When LiYPb (space group No. 216) is calculated with DFT-r2SCAN, the energy of formation is -0.5 eV/atom.
We ran DFT-r2SCAN on YbCu4In (space group F-43m) and found that its energy of formation is -0.3 eV/atom.
When SrCaTl14 (space group No. 99) is calculated with DFT-r2SCAN, the energy of formation is -0.1 eV/atom.
We ran r2SCAN+rVV10 on RbPt4Si4 (space group No. 87) and found that its energy of formation is -0.7 eV/atom.
We ran r2SCAN+rVV10 on LaOsI (space group No. 166) and found that its energy of formation is -0.9 eV/atom.
When Na2TeO3 (P21/c) is measured, the formation enthalpy is -1003 kJ/mol. When Na2TeO3 (space group Cc) is calculated with DFT-r2SCAN, the energy of formation is -1.6 eV/atom.
When In3AsSe3 (space group No. 25) is calculated with DFT-r2SCAN, the energy of formation is -0.6 eV/atom.
When K3CuMo2O8 (space group P21/c) is calculated with DFT-r2SCAN, the energy of formation is -2.0 eV/atom.
We ran HSE06+D3 on GaNH2 (space group No. 156) and found that its energy of formation is -0.3 eV/atom.
When Mg3Ti5C2O4 (space group No. 160) is calculated with DFT-r2SCAN, the energy of formation is -2.0 eV/atom.
Experimentally, PON (alloy, I-42d) has a formation enthalpy of -371.7 kJ/mol, or -1.284 eV/atom (298 K, high-temperature solution calorimetry in sodium molybdate melt). When PON (space group P32) is calculated with DFT-r2SCAN, the energy of formation is -1.3 eV/atom.
We ran r2SCAN+rVV10 on Hf2SnGeTe6 (space group No. 8) and found that its energy of formation is -0.6 eV/atom.
We ran r2SCAN+rVV10 on SmSBr (space group No. 14) and found that its energy of formation is -2.3 eV/atom.
When LiLa2TaO6 (space group No. 14) is calculated with DFT-r2SCAN, the energy of formation is -3.4 eV/atom.
When Cd3SnSe5 (space group No. 21) is calculated with r2SCAN+rVV10, the energy of formation is -0.6 eV/atom.
We ran DFT-r2SCAN on simple cubic bismuth and found that its energy of formation is 0.1 eV/atom.